Q: What does PBEsol give for AgCuAl (P3m1, trigonal)?
A: The single-crystal elastic constant C13 is 78.61 GPa, the single-crystal elastic constant C33 is 217.0 GPa, the single-crystal elastic constant C44 is 36.34 GPa, the Poisson's ratio (Hill) is 0.352, the longitudinal acoustic velocity (polycrystalline average) is 4.778 km s⁻¹ and the shear sound speed (polycrystalline) is 2.281 km s⁻¹.

Q: What does vdW-DF-C09 give for NiAu(001) surface (C2/m, monoclinic) (12.9 Å thick)?
A: The density of states within about 0.2 eV of the Fermi energy is 1.279 states/eV per atom, the spin polarisation in the vicinity of the Fermi level is -63.00 % and the largest on-site spin moment is 0.518 μB.

Task: estimate the r2SCAN result for the (10-10) surface of MoCrC2 (P-3m1) (9.7 Å film) (remark: doubtful).
Answer: density of states within about 0.2 eV of the Fermi energy 0.507 states/eV per atom

Task: estimate the PBE result for RuNiAl₂(110) surface (P4/mmm, tetragonal) (8.4 Å thick).
Answer: specific surface energy 1.94 J m-2

Q: What does r2SCAN+rVV10 give for a vanadium-for-Ti substitution in SnTiS₄ (P3̄m1, trigonal) (site fraction 1/4)?
A: The largest on-site spin moment is 1.168 μB.

Q: What does PBE give for TaNb₃ (Fm3̄m, cubic)?
A: The bulk modulus K is 177 GPa.

Q: What does PW91 give for rock-salt InN(001) surface (Fm3̄m, cubic) (11.6 Å thick) (remark: doubtful)?
A: The density of states within about 0.2 eV of the Fermi energy is 0.122 states/eV per atom.

Q: What does PBE give for Mg3Cd3SeTe5 (P3m1)?
A: The GH is 12.84 GPa, the Young's modulus E in the Hill approximation is 34.42 GPa, the single-crystal elastic constant C11 is 54.23 GPa and the single-crystal elastic constant C12 is 29.33 GPa.

Task: estimate the PBEsol result for LaNi₂Ge₂ (Fmmm, orthorhombic).
Answer: mean atomic volume 16.9 Å³ per atom

Task: estimate the rev-vdW-DF2 result for PbSnO₂ (P4mm, tetragonal).
Answer: me* 0.29 m₀

Experimentally, Sn (Fd-3m) has a volume of 34.19 Å³/atom (diffraction).
Q: What does PBEsol give for alpha-Sn (Fd-3m)?
A: The mean atomic volume is 37.0 Å³ per atom.

Measurements on undoped PbI2 (hexagonal, P-3m1) find a band gap of 2.32 eV (298 K).
Q: What does rev-vdW-DF2 give for a neutral I-site vacancy in 2H-PbI₂ (P3̄m1, trigonal) (-3% biaxial strain in the (0001) plane, 27-atom supercell)?
A: The theoretical largest energy gap near the Fermi level is 0.971 eV and the theoretical HOMO-LUMO gap is 0.060 eV.

Task: estimate the SevenNet-0 (machine-learned potential) result for GaAlAsSb(112̄0) surface (P3m1, trigonal) (6.3 Å thick).
Answer: specific surface energy 0.38 J m-2

Q: What does LDA give for CsCl-type CoSi?
A: The density of states within about 0.2 eV of the Fermi energy is 0.995 states/eV per atom, the Fermi velocity averaged over the Fermi surface is 2.554 10⁵ m/s, the spin polarisation in the vicinity of the Fermi level is -36.18 % and the largest on-site spin moment is 0.289 μB.

Q: What does MACE-MPA-0 (machine-learned potential) give for the (010) surface of CdHgZnTe3 (Cm) (6.9 Å film)?
A: The specific surface energy is 0.15 J m-2.

Task: estimate the PBEsol result for a neutral Hg vacancy in CsCl-type LiHg (Pm-3m) (32-atom cell).
Answer: density of states within about 0.4 eV of the Fermi energy 0.314 states/eV per atom

Q: What does vdW-DF-cx give for an As-for-S substitution in WSTe (P6̄m2, hexagonal) (site fraction 1/8) (remark: doubtful: it includes the strain energy of another functional's geometry)?
A: The substitution energy is 1.79 eV.

Q: What does r2SCAN give for NaBi3 (Pm-3m)?
A: The unit-cell edge length a is 4.932 Å, the ρ_calc is 8.996 g cm⁻³, the average nearest-neighbour interatomic distance is 3.487 Å and the average bond length from Bi to its 12 closest atoms is 3.487 Å.

Task: estimate the WC result for AgAu₂(010) surface (Immm, orthorhombic) (10.2 Å thick).
Answer: density of states within about 0.2 eV of the Fermi energy 0.255 states/eV per atom

Q: What does HSE06@PBE give for a sheet of CaPb3I8 (P-3m1) (2 layers)?
A: The theoretical E_gap is 3.40 eV.

Task: estimate the r2SCAN result for hexagonal WSi₂(0001) surface (P6₂22, hexagonal) (6.6 Å thick).
Answer: specific surface energy 2.09 J m-2

Task: estimate the r2SCAN+rVV10 result for Bi substituting for Ti in a sheet of Ti3SnS8 (1 in 9) (remark: doubtful: it includes the strain energy of another functional's geometry).
Answer: substitution energy 4.45 eV

Task: estimate the LDA result for Ga₄AlAs₅(010) surface (Cm, monoclinic) (8.0 Å thick).
Answer: average nearest-neighbour interatomic distance 2.422 Å, geometric slab thickness excluding atomic radii 6.503 Å and smallest interatomic separation 2.409 Å

Q: What does LDA+U give for a sheet of CrSBr (Pmmn) (2 layers)?
A: The largest on-site spin moment is 2.985 μB.

Q: What does MACE-MPA-0 (machine-learned potential) give for wolframite-type MgWO₄(010) surface (17.3 Å thick)?
A: The specific surface energy is 0.62 J m-2.

Q: What does PET-OMAD-S (machine-learned potential) give for SnIn(010) surface (C2/m, monoclinic) (8.4 Å thick)?
A: The specific surface energy is 0.48 J m-2.

As measured, bulk ZnTe (cubic, F-43m) has a band gap of 2.26 eV (300 K).
Q: What does PBE0@PBE give for the (110) surface of ZnTe (F-43m) (4.3 Å film)?
A: The theoretical E_gap is 3.96 eV.

Q: What does PBEsol give for the (110) surface of LiGe2N3 (Cmc21) (4.8 Å film)?
A: The specific surface energy is 1.45 J m-2.

Q: What does LDA give for Ge₂SeTe (P2₁/m, monoclinic)?
A: The minimum optical phonon frequency ω_min at the Γ point (imaginary modes negative) is 28.59 1/cm.

Q: What does r2SCAN give for a Ge-for-Ga substitution (site 2 of 2) in InGa₂AlP₄ (Cm, monoclinic) (x_Ge = 25%)?
A: The unit-cell edge length a is 14.57 Å, the length of lattice vector b is 3.936 Å, the c is 6.876 Å, the mean dopant-site bond length (CN = 4) is 2.441 Å and the ΔV_atom/V_atom is 1.047 %.

Task: estimate the PBE result for a neutral S vacancy (next to 1 Be) in Cd2Be2S3Te (P3m1) (32-atom cell, from the pure elements).
Answer: formation enthalpy 1.85 eV

In the lab, Ge (Fd-3m) shows a volume of 22.63 Å³/atom (298 K, diffraction).
Q: What does r2SCAN give for diamond-cubic Ge?
A: The mean atomic volume is 22.9 Å³ per atom.